First-principles data

1. InGaAl2O6 (space group R3), at 5 GPa: DFT-PBEsol (remark: without LO-TO splitting) maximum zone-center phonon frequency (no LO-TO splitting) 707 1/cm
2. YAgTe$_{2}$ (yttrium silver telluride) (space group P$\bar{4}$2$_{1}$m), uniaxially strained by -2% along [110]: DFT-PBEsol (remark: without LO-TO splitting) maximum zone-center phonon frequency (no LO-TO splitting) 190 1/cm
3. K2HgO2 (space group I4/mmm), +1% uniaxial strain along [110], other dimensions held: DFT-PBEsol (remark: without LO-TO splitting) maximum zone-center phonon frequency (no LO-TO splitting) 615 1/cm
4. Li2CuBr3 (space group P-3m1): PBE+D3(BJ) (remark: without LO-TO splitting) maximum zone-center phonon frequency (no LO-TO splitting) 384 1/cm
5. L12 Pt$_{3}$Mn (space group Pm$\bar{3}$m): DFT-PBEsol (remark: without LO-TO splitting) maximum zone-center phonon frequency (no LO-TO splitting) 210 1/cm
6. As$_{2}$O$_{3}$ (space group P$\bar{3}$m1): PBE+D3(BJ)-ATM (remark: without LO-TO splitting) maximum zone-center phonon frequency (no LO-TO splitting) 475 1/cm [expt.: As2O3 (P21/c): highest zone-centre phonon 814 cm⁻¹ (Raman)]
7. Al$_{5}$P$_{2}$As$_{2}$Sb (space group I$\bar{4}$m2): PET-OMAD-S (machine-learned potential) (remark: without LO-TO splitting) maximum zone-center phonon frequency (no LO-TO splitting) 418 1/cm
8. Zn2AsBr (space group No. 160): PET-OMat-S (machine-learned potential) (remark: doubtful: it relaxed to a cell whose proportions differ from the given one's by over 8%; without LO-TO splitting) maximum zone-center phonon frequency (no LO-TO splitting) 258 1/cm
9. FeAg3 (space group Pm-3m): DFT-PBE (remark: not the ground state; without LO-TO splitting) maximum zone-center phonon frequency (no LO-TO splitting) 174 1/cm
10. B2 NiAl, pressure: 3 GPa: DFT-r2SCAN (remark: without LO-TO splitting) maximum zone-center phonon frequency (no LO-TO splitting) 319 1/cm
11. Ta$_{2}$RuFe intermetallic (space group P4/mmm): MACE-MPA-0 (machine-learned potential) (remark: without LO-TO splitting) maximum zone-center phonon frequency (no LO-TO splitting) 174 1/cm
12. ordered HgTe$_{0.75}$Se$_{0.25}$ (space group P$\bar{4}$3m): revPBE+D3(BJ) (remark: without LO-TO splitting) maximum zone-center phonon frequency (no LO-TO splitting) 157 1/cm
13. wurtzite InP (space group P6$_{3}$mc), pressure: 0.5 GPa: GFN1-xTB (tight binding) (remark: without LO-TO splitting) maximum zone-center phonon frequency (no LO-TO splitting) 340 1/cm [expt.: InP (zinc blende, F-43m) at ambient pressure: highest zone-centre phonon 305 cm⁻¹ (single crystal, 300 K, Raman scattering)]
14. WMoS$_{2}$Te$_{2}$ (space group P$\bar{6}$m2): DFT (LDA) (remark: without LO-TO splitting) maximum zone-center phonon frequency (no LO-TO splitting) 411 1/cm
15. rock-salt TiN: DFT-PBEsol (remark: without LO-TO splitting) maximum zone-center phonon frequency (no LO-TO splitting) 537 1/cm
16. ordered Cd$_{0.5}$Zn$_{0.5}$Te (space group P3m1): DFT-PBEsol (remark: without LO-TO splitting) maximum zone-center phonon frequency (no LO-TO splitting) 175 1/cm